r²SCAN+D3(BJ) run on HgMg3S2Se2 (P3m1), (11-20)-oriented surface, 10.4-Å-thick slab finished: ionization potential (IP) = 6.09 eV
DFT (LDA) run on AgP2SbSe6 (C2), ultrathin sheet, layer number N = 1 finished: ionization potential (IP) = 5.66 eV
revPBE run on ordered Hg0.5Zn0.5Se (P3m1), (11-20)-oriented surface, 8.3-Å-thick slab finished: ionization potential (IP) = 5.51 eV
r²SCAN+D3(BJ) run on GeSiO4 (Cmmm), (010) surface, 6.1 Å film finished: ionization potential (IP) = 8.33 eV
DFT-PBE run on indium monophosphide, thin (110)-oriented layer, ~13 Å thick, outermost P replaced by N finished: ionization potential (IP) = 4.76 eV
PBE+D3(BJ) run on InTaS2Se2 (Pm), ultrathin sheet, thickness of 2 layers (remark: doubtful) finished: ionization potential (IP) = 5.56 eV
DFT-PBE run on ordered Mg0.5Cd0.5Te (P3m1), (11-20)-oriented surface, 6.8-Å-thick slab finished: ionization potential (IP) = 5.56 eV
DFT-PBEsol run on In5GaS6, sheet (remark: doubtful) finished: ionization potential (IP) = 6.43 eV
DFT-PBEsol run on ordered In0.5Ga0.5Sb (P3m1), (11-20)-oriented surface, 11.1-Å-thick slab finished: ionization potential (IP) = 4.67 eV
DFT-r2SCAN run on orthorhombic germanium(II) selenide, ultrathin sheet, thickness of 2 layers finished: ionization potential (IP) = 4.69 eV; vs lab value: GeSe (orthorhombic (GeS-type, Pnma)): ionisation energy = 5.47 eV (photoemission)
DFT-r2SCAN run on B1 lead monoselenide, (001)-oriented surface, 15.3-Å-thick slab finished: ionization potential (IP) = 4.52 eV
DFT-PBE run on h-tungstia (P6/mmm), (11-20)-oriented surface, 12.3-Å-thick slab finished: ionization potential (IP) = 6.47 eV
DFT-PBE run on Cd2SeTe (P3m1), (11-20) surface, 9.1 Å film finished: ionization potential (IP) = 5.59 eV
PBE+D3(BJ) run on caesium triiodide (Pnma), (001)-oriented surface, 15.1-Å-thick slab finished: ionization potential (IP) = 5.96 eV
DFT-PBE run on CuPt-ordered GaAlAs2 (R3m), (11-20) surface, 8.0 Å film finished: ionization potential (IP) = 5.10 eV
DFT-HSE06 run on silicon(IV) oxide, thin (110)-oriented layer, slab thickness of about 12 Å finished: ionization potential (IP) = 9.27 eV